Calculated properties

Crystal & Space group & Case & Method & Remark & Result & measured \\
\hline
Zr₂NbC₂N & I4/mmm & - & HSE06 & - & cell volume per atom 12 Å^3/atom & - \\
Ti₂W₃ & R3̄m & +3% biaxial strain in the (0001) plane & r2SCAN & - & cell volume per atom 16 Å^3/atom & - \\
SrNi & P6₃/mmc & - & PBEsol & - & G_VRH 21.94 GPa; modulus of elasticity (Hill average) 56.81 GPa; second-order elastic constant C11 71.10 GPa; second-order elastic constant C12 29.83 GPa; second-order elastic constant C13 26.33 GPa; second-order elastic constant C33 114.6 GPa & - \\
MnCoNiTl & F4̄3m & - & r2SCAN & - & cell volume per atom 14 Å^3/atom & - \\
MgCN₂ & R3̄m & +2% uniaxial strain along [0001] & LDA & - & cell volume per atom 11 Å^3/atom & - \\
RbIrS₂ & R3̄m & - & PET-MAD-S 1.6 (machine-learned potential) & - & cell volume per atom 21 Å^3/atom & - \\
Cr3Si-type V₃Pt & - & +0.75% uniaxial strain along [110] & PBEsol & - & calculated bandgap energy 0.0 eV & unstrained V3Pt (Pm-3n): band gap 0 eV (a metal, no gap) \\
HfCo₂Ga & Fm3̄m & - & HSE06 & doubtful; without LO-TO splitting & ω_max(Γ) 210 1/cm & - \\
TaV2N & C2/m & - & HSE06 & - & calculated bandgap energy 0.0 eV & - \\
Zr2TiTe6 & R-3 & - & HSE06 & doubtful: it includes the strain energy of another functional's geometry & formation energy -1.0 eV/atom & - \\
Sc2InN3 & P2/m & - & PBEsol & - & incompressibility 201 GPa & - \\
LaYSbC₂ & I4mm & on the lattice of LaYSbO2 & SCAN & - & electronic density of states near the Fermi level (within about 0.2 eV) 0.894 states/eV per atom & - \\
InAsO₄ & I4₁/a & - & LDA & - & G_VRH 59.03 GPa; modulus of elasticity (Hill average) 159.3 GPa; second-order elastic constant C11 323.9 GPa; second-order elastic constant C12 154.6 GPa; second-order elastic constant C13 125.5 GPa & - \\
Rb₂Mg₂H₄ClF & I4/mmm & - & r2SCAN & - & directionally averaged hole effective mass (harmonic mean) 0.694 m0; highest phonon frequency at q = 0 for the cell used in the calculation 1066 1/cm & - \\
Co₄Al₂InGe & Pmmm & - & r2SCAN+rVV10 & - & total magnetic moment per atom 0.3 μ_B/atom & - \\
Al4AsSbBi2 & P2/m & at 1 GPa & PBEsol & - & calculated bandgap energy 0.0 eV & - \\